Computed values

crystal, symmetry, system, observed, functional, remark, result
Li3As, P6/mmm, -, Li3As (P63/mmc): volume = 16.27 Å³/atom (diffraction), PET-OMAD-S+D3(BJ) (machine-learned potential), -, volume per atom 20.0 A^3/atom
ordered Mg0.25Cd0.25Zn0.5O, Cm, -, -, MACE-MPA-0 (machine-learned potential), -, formation energy per atom -1.74 eV per atom
Sb2Te3, R-3m, under an applied pressure of 4 GPa, "Sb2Te3 (rhombohedral, R-3m) at ambient pressure: highest zone-centre phonon = 165 cm⁻¹ (Raman spectroscopy)", PBE+D3, without LO-TO splitting, highest phonon wavenumber at q = 0 (without LO–TO splitting) 170 cm-1
ordered Cd0.75Zn0.25S, Pm, ε_biax = -1% in the (001) plane, -, Stillinger-Weber (force field), -, strain energy 2.043 meV/atom; ⟨σ∥⟩ (tension positive) -1.400 GPa
TiSnSe4, -, "sheet, -1.5% biaxial strain in its plane", -, DFT-LDA, -, softest optical mode frequency at q = 0 (negative if unstable) 24.60 cm-1
B2NSb, Cmm2, -, -, optB88-vdW, -, volume per atom 16.7 A^3/atom
TiPtS2Se2, P-3m1, ε_biax = +3% in the (0001) plane, -, rev-vdW-DF2, doubtful, D(E) averaged from about 0.2 eV below to about 0.2 eV above EF 0.363 states/eV per atom
Ru2CoNiSi8, R3m, -, -, GGA-PBE, -, formation energy per atom -0.35 eV per atom
Ni, -, starting from orthorhombic Fmmm, "density = 8.902 g/cm³ (at STP), a = 3.52 Å (fcc, 298 K)", GGA-PBE, -, ρ 8.950 g/cm3; mean nearest-neighbour distance 2.488 Å; lattice parameter a 3.518 Å; minimum pair distance r_min around Ni sites 2.488 Å
W4Mo3, Fmmm, ε_biax = +1% in the (001) plane, -, GGA-PBEsol, -, volume per atom 15.7 A^3/atom
Si5CGe4, R3m, uniaxial strain ε = -1% along [0001], -, MACE-MPA-0 (machine-learned potential), -, strain energy 0.772 meV/atom; longitudinal stress in uniaxial tension (+) or compression (−) -1.273 GPa
Mn6GaBi, P-6m2, -, -, GGA-PBE, -, lattice parameter a 5.421 Å; unit cell dimension c 4.276 Å; ρ 9.282 g/cm3; mean nearest-neighbour distance 2.534 Å; distance from manganese to the closest atom in its first coordination shell 2.378 Å; largest Mn–ligand distance in the first coordination shell 3.043 Å
Zr3TiS4Se4, P3m1, -, -, PBE+D3(BJ), -, volume per atom 22.2 A^3/atom
FeCl3, -, two-dimensional structure, -, HSE06 hybrid DFT, -, calculated energy band gap 3.08 eV
AlAg, R-3m, -, -, PET-OMAD-S (machine-learned potential), -, bulk modulus B0 111 GPa
Pt4AgCuIn2, P4/mmm, -, -, DFT-LDA, -, lattice parameter a 4.020 Å; unit cell dimension c 7.578 Å; ρ 16.02 g/cm3; mean nearest-neighbour distance 2.738 Å
L10 AuAg, P4/mmm, +1.5% uniaxial strain along [100], -, EAM (force field), -, strain energy 1.206 meV/atom; longitudinal stress in uniaxial tension (+) or compression (−) 1.478 GPa
AuAg2Pb2, Cmce, -, -, GGA-PBEsol, -, calculated energy band gap 0.00 eV
ordered Ba0.5Ca0.5TiO3, P4/mmm, ε_biax = +1.5% in the (001) plane, -, CHGNet 0.3.0+D3(BJ) (machine-learned potential), -, strain energy 5.357 meV/atom; ⟨σ∥⟩ (tension positive) 4.512 GPa
BaSr2O3, P-3m1, P3m1 order with 17% unlike pairs, -, GGA-PBEsol, -, volume per atom 18.1 A^3/atom
rock-salt ZnTe, Fm-3m, -, -, WC, -, D(E) averaged from about 0.4 eV below to about 0.4 eV above EF 0.392 states/eV per atom; E − EWZ 149.8 meV/atom
HfZrSe4, I-4m2, +2.25% biaxial strain in the (001) plane, -, MS2, -, calculated minimum direct energy gap 0.255 eV
ordered Cs2Hg0.5Cd0.5Te, R-3m, ε_biax = +1% in the (0001) plane, -, PET-OMAD-S (machine-learned potential), -, volume per atom 43.1 A^3/atom
CdCrO4, I41/amd, -, -, GGA-PBEsol, without LO-TO splitting, highest phonon wavenumber at q = 0 (without LO–TO splitting) 927 cm-1
ordered Sn0.5Ge0.5, Fmmm, -, -, GGA-PBE, -, lattice parameter a 5.485 Å; unit cell dimension b 6.105 Å; unit cell dimension c 11.53 Å; ρ 6.582 g/cm3; mean nearest-neighbour distance 2.729 Å; distance from germanium to the closest atom in its first coordination shell 2.598 Å
YScSi2O7, C2/m, C2 order with 67% unlike pairs, -, GGA-PBEsol, -, electron band mass 1.94 mₑ
B33 ZrNi, Cmcm, -, volume = 16.65 Å³/atom (diffraction), EAM (force field), doubtful: it relaxed to a cell whose proportions differ from the given one's by over 8%, volume per atom 15.8 A^3/atom
Ag, -, uniaxial strain ε = +1.2% along [110], "unstrained Ag (Fm-3m): volume = 17.05 Å³/atom (293 K, diffraction)", GGA-PBE, -, volume per atom 17.9 A^3/atom
MnB2, P6/mmm, -, "ordered moment = 2.6 μB (for Mn, by neutron diffraction)", r2SCAN meta-GGA, not the ground state, D(E) averaged from about 0.2 eV below to about 0.2 eV above EF 0.405 states/eV per atom; mean Fermi speed 3.213 10⁵ m/s; degree of spin polarisation around EF 52.55 %; maximum atom-resolved spin moment 2.986 Bohr magnetons
WCo, P-6m2, same cell size and shape as WRu, -, SevenNet-0 (machine-learned potential), -, softest optical mode frequency at q = 0 (negative if unstable) 49.54 cm-1
BaMg2Sb2, P-3m1, -, -, PBE+D3(BJ), -, formation energy per atom -0.74 eV per atom
PbCuO2, P4/nmm, -, -, DFT-LDA, -, volume per atom 14.5 A^3/atom